Simulation summary

We ran PBE on L21 Ni₂MgSn and found that its DOS within ~0.2 eV of EF is 0.514 states/eV per atom, its avg. Fermi velocity vF is 6.397 10⁵ m/s, its unscreened plasma energy averaged over polarisation directions is 6.319 eV and its ⟨ρλ⟩ (orientational average) is 8.348 10⁻¹⁶ Ω m².
We ran AM05 on TiTaVN₃ (#44) and found that its DOS within ~0.2 eV of EF is 0.557 states/eV per atom.
When InGaAlN3 (Cm) is calculated with PET-MAD-S 1.6 (machine-learned potential), the formation energy per atom is -0.78 eV/atom.
When ordered Hf₀.₅Zr₀.₅O₂ (#123) (at 4 GPa) is calculated with PBE, the a-axis lattice constant is 3.584 Å, the unit-cell parameter c is 5.069 Å, the mass density is 8.512 g cm⁻³, the average nearest-neighbour interatomic distance is 2.191 Å, the d_min(Zr–first shell) is 2.201 Å and the distance from zirconium to the furthest atom in its first coordination sphere is 2.201 Å.
When ordered Ge₂.₅Si₀.₅N₄ (#166) (-1.2% uniaxial strain along [1-100]) is calculated with rSCAN, the calculated minimum direct band gap is 2.602 eV.
When a two-dimensional crystal of SnSSe is calculated with PBE (remark: doubtful), the ionization potential is 6.00 eV.
When CdNiO₂ (#166) is calculated with PET-OMat-S (machine-learned potential), the Hill-averaged shear modulus GH is 64.47 GPa, the aggregate Young's modulus Y (VRH) is 170.1 GPa, the stiffness matrix element C11 is 248.4 GPa, the stiffness matrix element C12 is 114.5 GPa, the stiffness matrix element C13 is 106.9 GPa and the stiffness matrix element C33 is 255.7 GPa.
We ran MACE-MPA-0 (machine-learned potential) on Na₂Se (#194) and found that its volume per atom is 23.5 A^3/atom. As measured, Na2Se (Fm-3m) has a volume of 26.31 Å³/atom (diffraction).
When CuMg (#221) (+1.5% shear strain between [001] and [110]) is calculated with r2SCAN, the average nearest-neighbour interatomic distance is 2.679 Å, the d_min(Mg–first shell) is 2.679 Å and the distance from magnesium to the furthest atom in its first coordination sphere is 2.717 Å.
When SnWSe₄ (#164) is calculated with rev-vdW-DF2, the volume per atom is 23.3 A^3/atom.
When Pd3Cu3Sn2 (R-3m) is calculated with PW91, the DOS within ~0.2 eV of EF is 0.354 states/eV per atom.
When ordered Sn₀.₅Si₀.₅O₂ (#4) is calculated with MACE-MPA-0 (machine-learned potential), the volume per atom is 18.4 A^3/atom.
We ran MACE-MPA-0 (machine-learned potential) on HfZr2MoC2N2 (Cm) (+0.75% biaxial strain in the (001) plane) and found that its ΔE vs. the undeformed cell is 1.380 meV/atom and its mean biaxial stress (tension positive) is 2.373 GPa.
When MoWO5 (I4mm) (on the lattice of SnWO5) is calculated with LDA, the DOS within ~0.2 eV of EF is 0.447 states/eV per atom.
When Cd₂HgF₆ (#164) (-3% biaxial strain in the (0001) plane) is calculated with LDA, the conduction-band effective mass is 0.37 m0.
We ran HSE06@PBE on GaAl5Sb3As3 (Pm) (+1.5% uniaxial strain along [001], other dimensions held) and found that its calculated band gap is 1.13 eV.
We ran HSE06 on K₆MnO₄ (#186) (spins alternating (0001) planes) and found that its magnetization M is 0.00 Bohr magnetons per atom.
We ran PBEsol on ZrOSe (#129) and found that its stiffness matrix element C33 is 237.3 GPa, its stiffness matrix element C44 is 97.42 GPa, its νH is 0.272, its isotropic aggregate VP is 6.246 km/s, its isotropic aggregate VS is 3.495 km/s and its ΘD (elastic) is 473.6 K.
We ran LDA on ZrTaTe₄ (#164) (-0.75% uniaxial strain along [11-20]) and found that its calculated band gap is 0.00 eV.
We ran PBE on CoPtF₄ (#65) and found that its mass density is 6.699 g cm⁻³, its average nearest-neighbour interatomic distance is 2.062 Å, its a-axis lattice constant is 7.010 Å, its b lattice parameter is 7.134 Å, its unit-cell parameter c is 3.272 Å and its mean bond length between the Pt site and its 6 nearest neighbours is 2.250 Å.
When In4P3As (Cm) (+1.5% biaxial strain in the (001) plane) is calculated with rSCAN, the volume per atom is 26.8 A^3/atom.
We ran PBEsol on NiAg₃In₈ (#5) and found that its d_min(In–first shell) is 2.730 Å and its distance from indium to the furthest atom in its first coordination sphere is 3.766 Å.
We ran revPBE on HfWNb₂Si₄ (#47) (at 20 GPa) and found that its calculated band gap is 0.00 eV.
We ran rev-vdW-DF2 on a two-dimensional crystal of TaMoSeTe₃ (+2% uniaxial strain in its plane, at right angles to a shortest lattice vector) (remark: doubtful) and found that its workfunction is 4.98 eV.